We ran HISS on orthorhombic IrMoPtW (Pmmm, orthorhombic) and found that its computed band gap is 0.00 eV.
We ran PBEsol on half-Heusler IrNbSn (under biaxial strain of +1.6% in the (001) plane) and found that its average volume per atom is 19.8 A^3/atom.
When ZrIr2Ni (P4/mmm) is calculated with HSE06, the elastic stiffness constant C13 is 196.3 GPa, the elastic stiffness constant C33 is 389.3 GPa, the elastic stiffness constant C44 is 164.9 GPa, the polycrystalline Poisson's ratio ν (Hill average) is 0.271, the v_L (polycrystal) is 5.391 km s⁻¹ and the transverse elastic wave velocity in the polycrystal is 3.019 km s⁻¹.
When K2CaSn2S4 (C2/m) is calculated with r2SCAN, the average volume per atom is 30.9 A^3/atom.
When monoclinic CdClIMgO₂Pb (Cm, monoclinic) is calculated with r2SCAN (remark: doubtful), the hole effective mass (harmonic mean over directions) is 0.836 m_e.
We ran HLE16 on rhombohedral Ba₄HIN₂ (R3̄m, rhombohedral) and found that its direction-averaged optical dielectric constant is 4.713 and its long-wavelength index of refraction (isotropic average) is 2.171.
When tetragonal Mo₅VW₂ (I4/mmm, tetragonal) is calculated with r2SCAN, the lowest zone-center optical phonon frequency (negative if imaginary) is 143.2 1/cm.
We ran LDA on orthorhombic OsP₄ (C222₁, orthorhombic) and found that its ΔH_f is -0.43 eV/atom.
When cubic NaSbSr (F4̄3m, cubic) (lattice fixed to that of NaSrAs) is calculated with DD-PBE0, the computed min. direct gap is 2.380 eV.
When orthorhombic O₂Si (Ibam, orthorhombic) (under biaxial strain of -3.6% in the (010) plane) is calculated with PBEsol, the computed band gap is 5.65 eV. Measurements on unstrained O2Si (α-quartz, P3121) find a band gap of 8.9 eV.
When tetragonal AlB₄N₅ (I4̄m2, tetragonal) is calculated with HSE06+BSE, the binding energy of the lowest Q = 0 exciton is 0.381 eV and the real part of the complex refractive index at 589 nm with excitonic effects is 2.152.
When L10 MnPd (P4/mmm) (-2.25% uniaxial strain along [110]) is calculated with LDA, the magnetic moment is 0.00 μ_B/atom.
We ran r2SCAN on orthorhombic CaMgP₂Sr (Cmc2₁, orthorhombic) and found that its lattice parameter a is 4.270 Å, its b is 16.60 Å, its lattice constant c is 7.031 Å, its mass per unit volume is 2.851 g/cm3 and its mean distance to the closest neighbouring atom is 2.737 Å.
When tetragonal Al₅NiPt₄ (P4/mmm, tetragonal) is calculated with PBEsol, the bulk modulus B_0 is 194 GPa.
We ran RPA@r²SCAN on cubic GeOs₂Ti (Fm3̄m, cubic) and found that its ΔH_f is -0.38 eV/atom.
When hexagonal Ag₃CuTi₂ (P6̄m2, hexagonal) is calculated with PBEsol, the ΔH_f is 0.03 eV/atom.
We ran r2SCAN on monoclinic O₇Si₂SnTi (C2, monoclinic) (remark: without LO-TO splitting) and found that its top zone-centre optical mode is 1018 1/cm.
When cubic CuH₃Ni (Pm3̄m, cubic) is calculated with PBEsol, the bulk modulus B_0 is 150 GPa.
When orthorhombic MoO₈V₂ (Cmm2, orthorhombic) is calculated with CHGNet 0.3.0 (machine-learned potential), the average volume per atom is 13.7 A^3/atom. Measurements on it find a volume of 13.18 Å³/atom (diffraction).
When orpiment (As₂S₃) (P2₁/c, monoclinic) is calculated with LDA (remark: doubtful: it relaxed to a cell whose proportions differ from the given one's by over 8%), the ΔH_f is -0.22 eV/atom. When As2S3 (P21/c) is measured, the formation enthalpy is -85.8 kJ/mol, or -0.178 eV/atom (α, orpiment, 298.15 K).
We ran GAM on tetragonal Al₂NP (P4/mmm, tetragonal) and found that its near-Fermi-level density of states (DOS, window half-width ≈ 0.4 eV) is 0.181 states/eV per atom.
We ran LDA on orthorhombic CHf₂N₂Zr (Imm2, orthorhombic) (remark: doubtful: it includes the strain energy of another functional's geometry) and found that its ΔH_f is -1.84 eV/atom.
When trigonal Ni₂P₂Sc (P3̄m1, trigonal) is calculated with PBEsol, the ΔH_f is -0.97 eV/atom.
When cubic Cu₃PSe₄ (P4̄3m, cubic) is calculated with PBEsol, the lowest zone-center optical phonon frequency (negative if imaginary) is 58.13 1/cm.